Simulation summary

r²SCAN+D3 run on rock-salt LiCl (Fm-3m) finished: electronic permittivity = 2.87 [measured: electronic permittivity = 2.68]
revPBE run on galena (PbS) (Fm-3m) finished: electronic permittivity = 14.6 [measured: electronic permittivity = 17.2 (NaCl type, 300 K)]
PBEsol run on Ba2ZnSi2O7 (C2/c) finished: electronic permittivity = 3.23
r2SCAN run on fluorite calcium fluoride, geometry: r2SCAN-rVV10 finished: electronic permittivity = 2.20 [measured: electronic permittivity = 2.05]
HSE06+D3 run on potassium dimolybdate (P-1) finished: electronic permittivity = 3.04
PBEsol run on MgGa2S4 (C2/c), on the r2SCAN structure (remark: on the structure from r²SCAN) finished: electronic permittivity = 5.76
RPBE run on zinc-blende boron arsenide finished: electronic permittivity = 9.92
HSE06 run on Ba2TbNbO6 (I4/m) finished: electronic permittivity = 4.22
PBEsol run on gadolinium aluminate perovskite (remark: on the crystal relaxed again in that) finished: electronic permittivity = 4.58
LDA run on CsCl-type cesium iodide finished: electronic permittivity = 3.71 [measured: electronic permittivity = 3.02]
r²SCANh run on HgIn2Te4 (I-42m) finished: electronic permittivity = 8.82 [measured: electronic permittivity = 8.57 (defect stannite, single crystal, in the basal plane, 300 K, infrared reflectivity)]
r2SCAN run on Be3Al2Si6O18 beryl finished: electronic permittivity = 2.41
revPBE run on LiF (Fm-3m) finished: electronic permittivity = 2.01 [measured: electronic permittivity = 1.9 (from n squared)]
r²SCAN+D3 run on magnesium oxide finished: electronic permittivity = 2.99 [measured: electronic permittivity = 3 (from n squared)]
PBE+U run on cubic nickel oxide finished: electronic permittivity = 5.57 [measured: electronic permittivity = 5.7 (298 K)]
B3LYP run on chalcopyrite CdGeP2 (I-42d) finished: electronic permittivity = 10.4 [measured: electronic permittivity = 9.85 (chalcopyrite)]
LDA run on magnesium aluminate spinel finished: electronic permittivity = 3.08 [measured: electronic permittivity = 2.77 (300 K, infrared reflectance)]
PBE run on gallium nitride finished: electronic permittivity = 6.01 [measured: electronic permittivity = 5.35]
revPBE+D3 run on BaGd2CuO5 (Pnma) finished: electronic permittivity = 6.71
PBE0 run on antifluorite magnesium silicide finished: electronic permittivity = 12.4 [measured: electronic permittivity = 13.3 (300 K, quoted from Madelung's handbook)]
r2SCAN run on α-niobium dioxide, geometry: r2SCAN-rVV10 finished: electronic permittivity = 9.88 [measured: electronic permittivity = 7.2 (low-temperature phase (distorted rutile), in the basal plane, 298 K, IR reflectance oscillator fit)]
PBE run on Li2TiGeO5 (P4/nmm) finished: electronic permittivity = 3.69
PBE+D3 run on Bi4Ge3O12 (I-43d) finished: electronic permittivity = 4.65 [measured: electronic permittivity = 4.33 (at room temperature, by infrared reflectivity, on a single crystal)]
LDA run on Bi4O3(BO3)2 (P21/c) finished: electronic permittivity = 5.59